Within r2SCAN, Ga3Al2P3Sb2 in Imm2, orthorhombic (-2% biaxial strain in the (001) plane) (remark: without LO-TO splitting) is found to have an ω_max(Γ) of 428 cm⁻¹.
chalcopyrite MgGeP2 was studied in r2SCAN (remark: without LO-TO splitting), where its ω_max(Γ) equals 390 cm⁻¹.
Within r2SCAN, MgBi4O8 in P-1, triclinic (+2% biaxial strain in the (001) plane) (remark: without LO-TO splitting) is found to have an ω_max(Γ) of 546 cm⁻¹.
In the lab, unstrained Ge (4-layer polytype, P63/mmc) shows a highest zone-centre phonon of 299 cm⁻¹ (powder, Raman). hexagonal-diamond Ge in P63/mmc (+3% shear strain between [0001] and [11-20]) was studied in GFN1-xTB (tight binding) (remark: without LO-TO splitting), where its ω_max(Γ) equals 233 cm⁻¹.
Pd4Se in P-42_1c, tetragonal (-1% biaxial strain in the (001) plane) was studied in PET-OMat-S (machine-learned potential) (remark: without LO-TO splitting), where its ω_max(Γ) equals 218 cm⁻¹.
ZrTi2CuCd2 in I4/mmm, tetragonal (on the lattice of ZrTi2CuIn2) was studied in MACE-MPA-0 (machine-learned potential) (remark: without LO-TO splitting), where its ω_max(Γ) equals 194 cm⁻¹.
Ti3MoRu2 in Cmmm, orthorhombic was studied in PBEsol (remark: without LO-TO splitting), where its ω_max(Γ) equals 287 cm⁻¹.
Within PET-OMat-S (machine-learned potential), Al6PAs3Sb2 in P3m1 (remark: without LO-TO splitting) is found to have an ω_max(Γ) of 412 cm⁻¹.
Within PBEsol, Mg3ZnSe3Te in Pm, monoclinic (remark: without LO-TO splitting) is found to have an ω_max(Γ) of 292 cm⁻¹.
Measurements on unstrained InSe (gamma (layered), R3m) find a highest zone-centre phonon of 227 cm⁻¹ (Raman). Within r2SCAN, rock salt InSe in Fm-3m, cubic (+2.25% biaxial strain in the (001) plane, other dimensions held) (remark: without LO-TO splitting) is found to have an ω_max(Γ) of 96 cm⁻¹.
Within HSE12s, PdPtIn2 in Fm-3m, cubic (on the lattice of PdNiIn2) (remark: without LO-TO splitting) is found to have an ω_max(Γ) of 169 cm⁻¹.
Rh2PtAl in P4/mmm, tetragonal was studied in PET-OMat-S (machine-learned potential) (remark: without LO-TO splitting), where its ω_max(Γ) equals 257 cm⁻¹.